Calculated properties

With HSE06, we obtain for caesium lead bromide (Cmcm) an average volume per atom of 39.9 Å3/atom. When CsPbBr3 (Pnma) is measured, the volume is 39.66 Å³/atom (293 K, diffraction).
Calculations on AgCuGa4 (P4/mmm) with r²SCAN yield a formation energy of -0.02 eV/atom.
Calculations on SnCdSSe (P-6m2) with PET-MAD-S 1.6 (machine-learned potential) yield an incompressibility of 59 GPa.
Calculations on CdI2-type silicon(IV) sulfide (+1.5% equibiaxial strain in (0001)) with HSE06+D3 yield a strain component in the direction normal to (0001) of -0.523 %.
Calculations on TiLaSiGe2 (I-4m2) with PET-OMat-S (machine-learned potential) yield an incompressibility of 83 GPa.
Calculations on CsYSe2 (P-3m1) with GGA-PBEsol yield a harmonic average of the effective mass of holes over crystal directions of 0.427 mₑ, a GH of 21.14 GPa, a Young's modulus (Voigt–Reuss–Hill average) of 53.47 GPa, a C11 of 65.93 GPa and a C12 of 23.14 GPa.
Calculations on TlZnCsF4 (I4mm) ([001] axis strained uniaxially by +3%) with HISS+SOC yield a calculated direct gap Eg,dir of 5.739 eV.
With PBEsol+D3, we obtain for SnMgLi2Se2Te2 (C2) a calculated energy band gap of 1.20 eV.